DFT results

* In₂EuAs₂ (space group No. 194): HSEsol calculated band gap Eg 0.00 eV [experimental value: In2EuAs2 (P63/mmc): band gap 0.1 eV (doped, infrared interband onset)]